DFT results

When vanadium monoselenide (VSe) in Cmcm (ε_biax = +1% in the (001) plane) is calculated with DFT-PBEsol, the net moment is 0.00 μB per atom. When KNbO3 in Amm2 (-1% biaxial strain in the (100) plane) is calculated with DFT-PBEsol, the lattice constant a is 3.982 Å, the lattice constant b is 5.625 Å, the lattice constant c is 5.641 Å, the density is 4.731 g/cm³, the mean distance to the nearest neighbour is 2.086 Å and the shortest distance from Nb to its first shell of neighbours is 1.897 Å. When KNbO3 (perovskite, Amm2) is measured, a = 4.007 Å (on the paper's own axes). When unstrained KNbO3 (orthorhombic, Amm2) is measured, the density is 4.621 g/cm³ (single crystal). We ran SevenNet-0 (machine-learned potential) on Ag₂CuSn in Pm and found that its energy of formation is 0.02 eV per atom. When La₂IrCuSb₄ in P4̄m2 is calculated with PET-OMat-S (machine-learned potential), the energy of formation is -0.69 eV per atom. We ran PBE+D3 on gallium(II) sulfide (GaS) in P6̄m2 and found that its hole mass (harmonic mean over directions) is 0.362 m_e. When Si₂As₂O in Cmc2₁ (lattice fixed to that of Si₂P₂O) is calculated with DFT-PBEsol, the mean distance to the nearest neighbour is 1.921 Å and the mean distance from the As site to its 3 nearest neighbours is 2.344 Å. When Co₂NiSi₆ in I4/mmm (ε_biax = -1% in the (100) plane) is calculated with PET-OMat-S (machine-learned potential), the volume is 12.7 Å³ per atom. When MgHgS₂ in P4/mmm is calculated with PET-OMat-S (machine-learned potential), the shear modulus (Hill average) is 31.68 GPa, the Young's modulus (Hill average) is 82.39 GPa, the elastic constant C11 is 115.6 GPa, the elastic constant C12 is 42.72 GPa, the elastic constant C13 is 48.69 GPa and the elastic constant C33 is 107.8 GPa. We ran DFT-HSE06 on Ba2ZrTiO6 in Pmm2 and found that its theoretical band gap is 3.88 eV. In the lab, Ba2ZrTiO6 (alloy, Pm-3m) shows a band gap of 3.3 eV (diffuse reflectance). We ran DFT-PBE on BiMn₂VO₇ in Cm and found that its mean electron mass is 0.98 electron masses. We ran DFT (LDA) on VTaCSi in R3m (-2% uniaxial strain along [0001]) and found that its volume is 12.4 Å³ per atom. When a free-standing 2D crystal of indium monosulfide (InS) (lattice fixed to that of InSe) is calculated with GLLB-SC, the theoretical band gap is 2.43 eV. When YScTa₂O₈ in C2 is calculated with DFT-PBE, the mean distance from the Sc site to its 8 nearest neighbours is 2.292 Å. When Ta₃SiGe₄ in P4̄3m is calculated with PW91, the density of states within about 0.2 eV of the Fermi level is 0.669 states/eV per atom. When Pb₂ZnO₃ in C2/m is calculated with PBEsol+D3(BJ) (remark: doubtful: it includes the strain energy of another functional's geometry), the energy of formation is -1.08 eV per atom. We ran DFT (LDA) on Ga4O3 in P21/m and found that its volume is 12.7 Å³ per atom. When Mg4GeBr4 in P-43m is calculated with DFT-PBEsol (remark: doubtful), the mean electronic relative permittivity is 8.145 and the long-wavelength refractive index (mean over directions) is 2.854. When RuPdZnPb in P4mm (ε_biax = -1.6% in the (001) plane) is calculated with DFT-PBEsol, the volume is 15.9 Å³ per atom. We ran PBE+D3(BJ) on W₂Se₃S in Cm (ε_biax = +1.5% in the (100) plane) and found that its longest distance from Se to its first shell of neighbours is 2.554 Å and its strain normal to the (100) plane is -0.841 %. We ran DFT-PBEsol on Mn₃Pt in P4̄m2 (ε_biax = -1.5% in the (001) plane) and found that its net moment is 0.00 μB per atom. We ran WC on Ca₃In in Fm3̄m (ε_biax = +1% in the (001) plane) and found that its volume is 31.2 Å³ per atom. We ran DFT-PBE on TiSiC₂ in P3m1 (uniaxially strained by -3% along [0001]) and found that its static permittivity is 19.2. When InGaSe₂ in P4/ncc is calculated with rev-vdW-DF2 (remark: doubtful), the density of states within about 0.4 eV of the Fermi level is 0.116 states/eV per atom. When HfZrTiN3 in P3m1 is calculated with DFT-PBEsol, the energy of formation is -1.94 eV per atom.